SrCoTeO2 (P4/mmm); PBE; density: 5.608 g/cm³; mean distance to the nearest neighbour: 2.367 Å; lattice constant a: 4.195 Å; lattice constant c: 5.150 Å; mean distance from the Te site to its 2 nearest neighbours: 2.575 Å
PbZnSSe (P3m1), uniaxially strained by +1.5% along [0001]; rev-vdW-DF2; mean transverse strain: -0.045 %
TaVSe5 (I4mm), pressurized to 1.5 GPa; PW91; density of states within about 0.2 eV of the Fermi level: 0.551 states/eV per atom; spin polarisation near the Fermi level: 35.55 %; largest spin moment on one atom: 0.941 μB
Ti2SeTe3 (P3m1), at the lattice parameters of Mo2SeTe3; rev-vdW-DF2; density of states within about 0.2 eV of the Fermi level: 0.741 states/eV per atom
Al3P2Sb (P3m1); LDA; formation energy: -0.42 eV/atom
WC-type niobium nitride (P-6m2); RPBE; volume: 11.1 Å³/atom [measured: volume = 10.44 Å³/atom (diffraction)]
In4P3As (R3m), applied [1-100]–[0001] shear of +2.25%; GFN1-xTB (tight binding); energy relative to the unstrained cell: 0.812 meV/atom; shear stress: 0.434 GPa
GaB5N4P2 (Amm2), at 1.5 GPa; MACE-MPA-0+D3(BJ) (machine-learned potential) (remark: doubtful: it relaxed to a cell whose proportions differ from the given one's by over 8%); volume: 11.3 Å³/atom
W2Se3S, 2D form, isotropic in-plane strain of +2.4%; GFN1-xTB (tight binding); electron effective mass: 0.41 m_e
lithium calcium silicate (I-42m); GW (G₀W₀@PBE); calculated smallest direct gap: 8.367 eV
AgCu2Sb (F-43m), at 2 GPa; PBEsol (remark: without LO-TO splitting); highest zone-center phonon: 137 cm-1
MgSn3O4 (P4mm), pressurized to 8 GPa; PBE+D3(BJ); volume: 14.6 Å³/atom